Simulation summary

Crystal  Symmetry  Method  Result  experimental value
Ba2OIF  #67  r2SCAN + spin-orbit coupling  energy separation of the spin-split valence bands 0.00 meV; linear-in-k valence-band spin-splitting parameter 0.00 eV Å; spin splitting of the conduction band 0.00 meV; conduction-band spin-splitting coefficient α 0.00 eV Å  -
Sn2Ni2Hf  #129  DFT (r2SCAN)  N(EF) with SOC 0.35 per eV per atom  -
Zr6CoIn2  P-62m  DFT (r2SCAN)  local magnetic moment on Co 0.10 μB  -
ScRhCuZn  I-4m2  DFT (r2SCAN)  ρ × λ (worst axis) 24.0 ×10⁻¹⁶ Ω m²  -
PdAg2F4  #139  r2SCAN shifted to the HSE06 gap  direct-transition absorption onset at α = 1 × 10⁴ cm⁻¹ 3.87 eV; computed onset–gap separation (E_onset − E_gap) 0.57 eV; direct-transition absorption onset at α = 10 × 10⁴ cm⁻¹ 3.97 eV; α at 589 nm (direct transitions only) 0.00 per μm; ideal PCE at 0.5 μm absorber thickness (direct transitions only) 0.2 %  -
Zn4AgLa2Ge3  #115  DFT (r2SCAN)  elastic shear modulus 41.8 GPa; Young's modulus 107 GPa; Poisson ratio 0.28; ρ_calc 7.27 g/cm³; bulk modulus of elasticity 83.0 GPa; AU 0.10  -
Ir5Rh6Fe  #71  DFT (r2SCAN)  Fe 3d orbital occupancy per atom 6.4; occupied Fe 3d band center relative to the Fermi level -3.66 eV; Rh 4d orbital occupancy per atom 8.2; occupied Rh 4d band center relative to the Fermi level -3.33 eV; Ir 5d orbital occupancy per atom 7.8; occupied Ir 5d band center relative to the Fermi level -3.66 eV  -
VAg3Se2S2  #35  r2SCAN+rVV10  dNN(V–S) 2.22 Å; dNN(V–Se) 2.40 Å; dNN(Ag–S) 2.46 Å  -
InBiS3  #62  hybrid DFT (HSE06)  computed bandgap energy 2.17 eV  InBiS3 (Pnma): band gap 1.3 eV (film, 500 nm, optical absorption)
AlZn5Mg6  #65  DFT (r2SCAN)  wavelength at the reflectance minimum 580 nm; R at the reflectance dip 75 %  -
DyGdLi2F8  #82  r2SCAN shifted to the HSE06 gap  n(E ⊥ c) at 589 nm 1.46; refractive index for 589 nm light polarised parallel to the c-axis 1.48  -
WCa2SrO6  #148  DFT (r2SCAN)  dNN(W–O) 1.93 Å; dNN(Ca–O) 2.31 Å; dNN(Sr–O) 2.47 Å  -
PtPdSr2N2  #47  DFT (r2SCAN)  DOS at the Fermi level 0.37 per eV per atom  -
C10H12O14Y2  #2  r2SCAN+rVV10  elastic constant C44 14.4 GPa; elastic constant C55 24.2 GPa; elastic constant C66 15.6 GPa; elastic constant C14 3.2 GPa; elastic constant C15 9.3 GPa; elastic constant C16 8.2 GPa  -
BiAg2SbSe4  #74  DFT (r2SCAN)  effective mass of electrons 0.24 m_0  -
LaPtSiN  P4/nmm  DFT (r2SCAN)  interband part of Im ε(ω) at a photon energy of 0.5 eV 24; interband part of Im ε(ω) at a photon energy of 0.75 eV 14; interband part of Im ε(ω) at a photon energy of 1 eV 13; interband part of Im ε(ω) at a photon energy of 1.25 eV 7.9; interband part of Im ε(ω) at a photon energy of 1.5 eV 6.3; interband part of Im ε(ω) at a photon energy of 2 eV 7.7  -
Rb2Ni2PuS4  C2/m  DFT (r2SCAN)  mean atomic volume 23.4 Å3/atom  -
(CH6N3)(BF4)  #160  r2SCAN+rVV10  C 2p orbital occupancy per atom 1.8; carbon 2p band centre (filled states only, valence band top at zero) -5.93 eV; H 1s orbital occupancy per atom 0.5; hydrogen 1s band centre (filled states only, valence band top at zero) -7.22 eV; B 2p orbital occupancy per atom 0.8; boron 2p band centre (filled states only, valence band top at zero) -6.35 eV  -
UTm2Cs2S6  #12  r2SCAN+rVV10  dNN(Tm–S) 2.70 Å; dNN(U–S) 2.71 Å; dNN(Cs–S) 3.47 Å  -
Ca4CoNi2C5  C2/m  DFT (r2SCAN)  mean atoms-in-molecules (AIM) charge on Ca 1.44 e; mean atoms-in-molecules (AIM) charge on Co 0.05 e; mean atoms-in-molecules (AIM) charge on Ni -0.29 e; mean atoms-in-molecules (AIM) charge on C -1.04 e  -
SnAu2Ba  #166  DFT (r2SCAN)  Sn 5p orbital occupancy per atom 3.3; occupied Sn 5p band center relative to the Fermi level -2.84 eV  -
Al3Au4Hf  #166  DFT (r2SCAN)  L* (CIELAB colour) 83; CIELAB a* (+ red, − green) -1; CIELAB yellow-blue coordinate b* 2; colour coordinate C* (CIELAB) 2  -
N2H10P2O8  #14  r2SCAN+rVV10  density-of-states mass of conduction electrons 0.74 m_0; effective density of states at the conduction band edge at room temperature 1.6e+19 per cm³; energy separation to the next conduction band 0.73 eV; hole effective mass 15 m_0; density of states effective mass of holes 18 m_0; valence band effective density of states Nv at room temperature 2e+21 per cm³  -
SrAgScTe3  Pnma  r2SCAN + spin-orbit coupling  energy separation of the spin-split valence bands 0.00 meV; linear-in-k valence-band spin-splitting parameter 0.00 eV Å; spin splitting of the conduction band 0.00 meV; conduction-band spin-splitting coefficient α 0.00 eV Å  -